Simulation summary

* Cd₃Mg₂S₄Te [R3m, no. 160]: DFT (PBEsol) ΔH_f -0.82 eV/atom
* NbTi₃Sb₂P₂ [P3m1, no. 156], [0001] axis strained uniaxially by +1.5%: HSE06 hybrid DFT computed band-gap energy 0.00 eV
* stannite Cu₂ZnGeSe₄, (001)-plane biaxial strain: +2%: MACE-MPA-0 (machine-learned potential) (remark: without LO-TO splitting) highest Γ-point phonon frequency 237 cm⁻¹
* Zr₃NbPd₂ [P4/mmm, no. 123]: DFT (PBEsol) C33 164.3 GPa, C44 43.58 GPa, orientationally averaged unscreened plasma frequency 4.619 eV, Drude ħω_p (ab-plane component) 4.824 eV, c-axis unscreened plasma energy 4.181 eV, ⟨ρλ⟩ (orientational average) 8.919 10⁻¹⁶ Ω m²
* InGa₅As₆ [P31m, no. 157], [112̄0] axis strained uniaxially by +3%: MACE-MPA-0 (machine-learned potential) (remark: without LO-TO splitting) highest Γ-point phonon frequency 242 cm⁻¹
* Ag₂BiAsO₆ [C2, no. 5]: DFT (PBEsol) volume per atom 13.6 Å³ per atom
* Lu2C3N6 [R-3c], +1.6% uniaxial strain along [1-100]: DFT (PBEsol) volume per atom 15.1 Å³ per atom [expt.: unstrained Lu2C3N6 (R-3c): volume = 15.13 Å³/atom (293 K, diffraction)]
* GaAl₆P₄As₃ [R3m, no. 160], (112̄0)-plane biaxial strain: +2%: GFN1-xTB (tight binding) volume per atom 22.2 Å³ per atom
* MgThI₄Br₂ [C2/m, no. 12]: r2SCAN+D3(BJ) I–neighbour distance averaged over the 2 closest atoms 3.011 angstrom, Br–neighbour distance averaged over the 2 closest atoms 2.769 angstrom
* MgHfPd₂ [Fm3̄m, no. 225], (111)-plane biaxial strain: +3%, cell clamped out of plane: PET-OMat-S (machine-learned potential) (remark: without LO-TO splitting) highest Γ-point phonon frequency 245 cm⁻¹
* TiPt₄Al₃ [P4/mmm, no. 123]: DFT (PBEsol) lowest Γ-point phonon frequency excluding acoustic modes (imaginary reported as negative) -55.95 cm⁻¹
* Y₂CuGa [Fm3̄m, no. 225]: PET-OMAD-S (machine-learned potential) polycrystalline longitudinal sound velocity 4.262 km/s, transverse elastic wave velocity in the polycrystal 2.330 km/s, Debye characteristic temperature from elastic data 279.3 K